revPBE+D3(BJ) run on rock-salt CsBr, (001) surface, t_film = 7.2 Å finished: ionisation energy = 5.53 eV; vs observed: CsBr (Pm-3m): ionisation energy 7.29 eV (photoelectric threshold)
PBEsol run on MgZnO2 [C2/m], (010) surface, 4.5 Å film finished: ionisation energy = 4.48 eV
PBEsol run on h-MgO [P63/mmc], (11-20) surface, 8.8 Å film finished: ionisation energy = 5.34 eV; vs observed: MgO (Fm-3m): ionisation energy 6.7 eV (MIES)
HSE06@PBE run on InCsTe3 [P21/c], (010) surface, t_film = 13.3 Å finished: ionisation energy = 4.63 eV
LDA run on H2MgO2, free-standing 2D crystal finished: ionisation energy = 4.57 eV
PBEsol run on orthorhombic PbCsBr3 [Pnma], (010) surface, t_film = 9.1 Å finished: ionisation energy = 5.91 eV; vs observed: PbCsBr3 (Pnma): ionisation energy 5.8 eV (film)
r2SCAN run on 2H-SiC, (10-10) surface, 10.7 Å film with H-terminated surfaces finished: ionisation energy = 5.13 eV
PBE run on CdGeBr4Cl2, free-standing 2D crystal finished: ionisation energy = 7.05 eV
LDA run on 4H-GaSe, free-standing 2D crystal, 4-layer slab finished: ionisation energy = 5.45 eV; vs observed: GaSe (phase not stated): ionisation energy 5.4 eV
revTPSS run on chalcopyrite SnMgP2, (110) surface, t_film = 8.4 Å finished: ionisation energy = 5.49 eV
HSEsol run on ordered Ga0.5In0.5Sb [P3m1], (11-20) surface, t_film = 9.1 Å finished: ionisation energy = 5.20 eV
r2SCAN run on Ga3As2P [I-4m2], (100) surface, 4.0 Å film finished: ionisation energy = 5.48 eV
PBE run on Janus PtSSe, free-standing 2D crystal, 2-layer slab (remark: doubtful) finished: ionisation energy = 5.74 eV
HSE06@PBE run on rock-salt AgCl [Fm-3m], (001) surface, t_film = 10.9 Å finished: ionisation energy = 6.72 eV; vs observed: AgCl (Fm-3m): ionisation energy 6 eV (photoemission threshold)
HSEsol run on ordered Ga0.5Al0.5P [R3m], (11-20) surface, t_film = 11.6 Å finished: ionisation energy = 6.04 eV
HSE06@PBE run on ferroelectric orthorhombic HfO2, (100) surface, t_film = 7.9 Å finished: ionisation energy = 8.33 eV
rev-vdW-DF2 run on ordered GeS0.5Se0.5 [Pmc21], free-standing 2D crystal, 1 monolayer finished: ionisation energy = 4.79 eV; vs observed: GeS0.5Se0.5 (alloy, Pnma): ionisation energy 5.6 eV (XPS)
r2SCAN run on cotunnite (PbCl2) [Pnma], (010) surface, 6.7 Å film finished: ionisation energy = 7.59 eV
LDA run on 1T-HfSe2, free-standing 2D crystal, 1 monolayer finished: ionisation energy = 5.67 eV
PBE+D3(BJ) run on CuPt-ordered Ga0.5Al0.5As, (11-20) surface, t_film = 4.1 Å finished: ionisation energy = 5.42 eV
vdW-DF-cx run on Mo2W2Te5Se3, free-standing 2D crystal (remark: doubtful) finished: ionisation energy = 5.14 eV
PBEsol run on ordered AlP0.5As0.5 [P3m1], (11-20) surface, t_film = 3.9 Å finished: ionisation energy = 5.86 eV
PBEsol run on Cd3S2Se [Imm2], (010) surface, t_film = 18.8 Å finished: ionisation energy = 5.76 eV
r2SCAN run on ordered Si0.5Ge0.25Sn0.25 [R3m], (11-20) surface, 4.1 Å film with H-terminated surfaces finished: ionisation energy = 5.17 eV